Computed values

Li3Al2SbTe2Br2 (I-4m2) was studied in r2SCAN+rVV10, where its V/N equals 27.5 Å³/atom.
orthorhombic AlGeVO$_{5}$ (#62) was studied in DFT-r2SCAN, where its V/N equals 11.8 Å³/atom.
monoclinic Cs$_{4}$Ta$_{2}$Ni$_{3}$Zn$_{2}$As$_{7}$ (#6) was studied in r2SCAN+rVV10, where its V/N equals 25.9 Å³/atom.
Within r2SCAN+rVV10, orthorhombic CsCuTiSeS$_{2}$ (#20) is found to have a V/N of 26.6 Å³/atom.
rhombohedral Ta$_{8}$Ir$_{8}$Cu$_{3}$Ga$_{3}$Sn$_{5}$ (#160) was studied in DFT-r2SCAN, where its V/N equals 17.5 Å³/atom.
orthorhombic MnAl$_{2}$B (#47) was studied in DFT-r2SCAN, where its V/N equals 12.0 Å³/atom.
orthorhombic Ga$_{5}$O$_{6}$(BO$_{3}$) (#36) was studied in DFT-HSE06, where its V/N equals 12.2 Å³/atom.
tetragonal Mo$_{2}$TcSi (#86) was studied in DFT-PBEsol, where its V/N equals 14.4 Å³/atom.
Within DFT-r2SCAN, rhombohedral RbZr$_{3}$CoP$_{2}$S$_{2}$ (#166) is found to have a V/N of 19.5 Å³/atom.
Within r2SCAN+rVV10, CdGeI4 (P-3m1) is found to have a V/N of 35.7 Å³/atom.
Within rev-vdW-DF2, triclinic HgC$_{12}$F$_{23}$ (#2) is found to have a V/N of 14.7 Å³/atom.
Within DFT-r2SCAN, tetragonal Mg$_{3}$Pt$_{6}$Ga$_{2}$Bi (#139) is found to have a V/N of 16.7 Å³/atom.
tetragonal BeHgSi$_{2}$As$_{4}$ (#82) was studied in DFT-HSE06, where its V/N equals 21.3 Å³/atom.
ZnAl2GeSb4 (I-42m) was studied in r2SCAN+rVV10, where its V/N equals 28.6 Å³/atom.
orthorhombic Zr$_{8}$Ga$_{3}$Ge$_{11}$BiTe (#38) was studied in DFT-r2SCAN, where its V/N equals 19.7 Å³/atom.
tetragonal LiAg$_{2}$VS$_{4}$ (#82) was studied in r2SCAN+rVV10, where its V/N equals 21.1 Å³/atom.
tetragonal Li$_{2}$Pd$_{2}$Al (#139) was studied in DFT-PBEsol, where its V/N equals 14.1 Å³/atom.
Within r2SCAN+rVV10, MnP-type iridium monosilicide is found to have a V/N of 14.0 Å³/atom. When IrSi (Pnma) is measured, the volume is 13.99 Å³/atom (diffraction).
rhombohedral Y$_{2}$Zr$_{4}$C$_{5}$ClF (#160) was studied in r2SCAN+rVV10, where its V/N equals 14.8 Å³/atom.
orthorhombic Ti$_{5}$N$_{6}$ (#63) was studied in DFT-r2SCAN, where its V/N equals 9.7 Å³/atom.
Within DFT-r2SCAN, orthorhombic Cr$_{4}$AlB$_{5}$ (#63) is found to have a V/N of 8.6 Å³/atom.
Ba2PCl (R-3m) was studied in r2SCAN+rVV10, where its V/N equals 34.8 Å³/atom. In experiments on it, the volume is 35.15 Å³/atom (diffraction).
orthorhombic Ni$_{3}$CuZn$_{4}$ (#25) was studied in DFT-r2SCAN, where its V/N equals 11.8 Å³/atom.
Within r2SCAN+rVV10, triclinic CsTh$_{2}$I$_{5}$ (#2) is found to have a V/N of 42.1 Å³/atom.